Calculated properties

When the (010) surface of ScP3O9 [Cc] is calculated with r2SCAN, the ionization energy is 7.13 eV.
When the (01-12) face of rhombohedral CuFeO3 [R-3] is calculated with r2SCAN+U, the ionization energy is 6.10 eV.
When the (110) surface of chalcopyrite LiInSe2 [I-42d] is calculated with r2SCAN+rVV10, the ionization energy is 6.22 eV.
We ran r2SCAN on the (10-11) face of trigonal barium metatantalate [P-31m] and found that its ionization energy is 7.26 eV.
When the (010) surface of Fe2Sc2S5 [Cmc21] is calculated with r2SCAN, the ionization energy is 5.60 eV.
We ran r2SCAN on the (130) face of orthorhombic MgGaF5 [C222_1] and found that its ionization energy is 9.71 eV.
When the (100) face of α-magnesium orthogermanate is calculated with r2SCAN+U, the ionization energy is 5.93 eV.
We ran r2SCAN on the (110) face of rutile titania and found that its ionization energy is 7.60 eV. When it is measured, the ionisation energy is 8 eV ((110) face).
When the (0001) face of hexagonal In2BAs3O12 [P6_3/m] is calculated with r2SCAN, the ionization energy is 7.27 eV.
When the (100) face of α-arsenic tritelluride [C2/m] is calculated with r2SCAN+D4, the ionization energy is 4.85 eV.
We ran r2SCAN+rVV10 on the (201) surface of Ca3MgTe4 [Cmmm] and found that its ionization energy is 4.98 eV.
We ran r2SCAN on the (0001) face of rhombohedral InNbO3 [R-3] and found that its ionization energy is 4.65 eV.
We ran r2SCAN+rVV10 on the (102) surface of Mg2HgZnSe4 [I-42m] and found that its ionization energy is 6.14 eV.
When the (010) face of orthorhombic LiSiON [Pca2_1] is calculated with r2SCAN, the ionization energy is 5.89 eV.
When the (010) face of orthorhombic BVO is calculated with r2SCAN+rVV10, the ionization energy is 7.66 eV.
When the (112) face of tetragonal silver perrhenate [I4_1/a] is calculated with r2SCAN+rVV10, the ionization energy is 7.27 eV.
When the (100) face of monoclinic Ag2CdSiSe2S2 [C2] is calculated with r2SCAN, the ionization energy is 5.16 eV.
We ran r2SCAN on the (010) face of beta-zinc molybdate and found that its ionization energy is 7.42 eV.
We ran r2SCAN on the (10-14) face of rhombohedral CsLaSe2 [R-3m] and found that its ionization energy is 4.53 eV.
We ran r2SCAN on the (0001) face of rhombohedral Lu6WO12 [R-3] and found that its ionization energy is 6.11 eV.
When the (10-10) face of trigonal InAl2F9 [P321] is calculated with r2SCAN, the ionization energy is 10.18 eV.
We ran r2SCAN on the (100) face of tetragonal MgBeSi2P4 [I-4] and found that its ionization energy is 5.02 eV.
When the (001) face of monoclinic Ba2P7Cl [P2_1/m] is calculated with r2SCAN, the ionization energy is 4.63 eV.
When the (111) face of monoclinic Y2FeCrO6 [P2_1/c] is calculated with r2SCAN, the ionization energy is 5.20 eV.